Calculated properties

Calculations on SnZr5N8 (space group F-43m, No. 216) with rev-vdW-DF2 yield a formation energy of -1.41 eV/atom.

Calculations on CrPd6In (space group P4/mmm) (+1.5% uniaxial strain along [100]) with GAM yield a density of states N(E) averaged over approximately EF ± 0.4 eV of 0.892 states/eV per atom and a largest on-site spin moment of 3.295 μ_B.

Calculations on CoFe3 (space group Immm, No. 71) with BEEF-vdW yield a net magnetic moment μ of 2.35 μ_B/atom. Measurements on Fe0.75Co0.25 (alloy, Im-3m) find a saturation moment per atom of 2.45 μB (magnetization).

Calculations on WIr2 (space group C2/m) with AM05 (remark: doubtful: it includes the strain energy of another functional's geometry) yield a formation energy of -0.23 eV/atom.

Calculations on Zr2MnIr2CuAl2 (space group P-4m2) (P-4m2 order with 100% unlike pairs) with DFT (r2SCAN) yield a V/N of 15.2 Å3/atom.

With hybrid DFT (HSE06), we obtain for HfAc2N2S2 (space group I4/mmm, No. 139) (ε_[001] = +1.5%, uniaxial) an effective mass of electrons of 0.39 mₑ.

Calculations on AlCo4Ti5 (space group P4/mmm, No. 123) (-2% biaxial strain parallel to (110)) with DFT (r2SCAN) yield a largest on-site spin moment of 1.261 μ_B.

With GAM, we obtain for B2 GaNi (space group Pm-3m, No. 221) a V/N of 12.3 Å3/atom. When it is measured, the volume is 12.02 Å³/atom (diffraction).

With DFT (r2SCAN), we obtain for HfCuIr2Co2Al2 (space group P-4m2) (-3% biaxial strain in the (001) plane) a unit cell dimension a of 4.093 Å, a unit-cell edge length c of 6.273 Å, a D_calc of 12.62 g/cm^3, an average distance from each atom to its closest neighbor of 2.553 Å, a d_min(Ir–first shell) of 2.541 Å and a distance from Ir to its farthest first-shell neighbor of 3.285 Å.

With MS1, we obtain for Au (space group Fm-3m, No. 225) (ε_[110] = +2.4%, uniaxial) a V/N of 16.9 Å3/atom. As measured, unstrained Au (Fm-3m) has a volume of 16.88 Å³/atom (293 K, diffraction).

Calculations on Al3RhMg2 (space group R-3m, No. 166) (under an applied pressure of 10 GPa) with DFT (r2SCAN) yield a unit cell dimension a of 5.110 Å, a unit-cell edge length c of 12.18 Å, a D_calc of 4.205 g/cm^3, an average distance from each atom to its closest neighbor of 2.641 Å, a d_min(Al–first shell) of 2.509 Å and a distance from Al to its farthest first-shell neighbor of 2.991 Å.

Calculations on MoNbS4 (space group Pmma) with DFT (r2SCAN) yield a density of states N(E) averaged over approximately EF ± 0.4 eV of 0.485 states/eV per atom.

Calculations on La2NaO3H (space group Immm, No. 71) with WC yield a V/N of 13.5 Å3/atom.

With DFT (r2SCAN), we obtain for In4Y2O9 (space group Cm, No. 8) a unit cell dimension a of 13.88 Å, a cell length b of 3.367 Å, a unit-cell edge length c of 8.423 Å, a D_calc of 6.739 g/cm^3, an average distance from each atom to its closest neighbor of 2.155 Å and a lattice angle β of the conventional cell of 102.1 deg.

With DFT (r2SCAN), we obtain for 1T-PdSe2 (space group P-3m1, No. 164) (ε_[1-100] = -1%, uniaxial) a V/N of 20.5 Å3/atom. When unstrained PdSe2 (Pbca) is measured, the volume is 21.20 Å³/atom (diffraction).

Calculations on Kr (space group Fm-3m, No. 225) with HSE06+D3 yield a calculated bandgap of 8.64 eV. As measured, Kr (solid, Fm-3m) has a band gap of 11.7 eV (from Wannier series limit, n=2 and 3 lines, optical exciton series).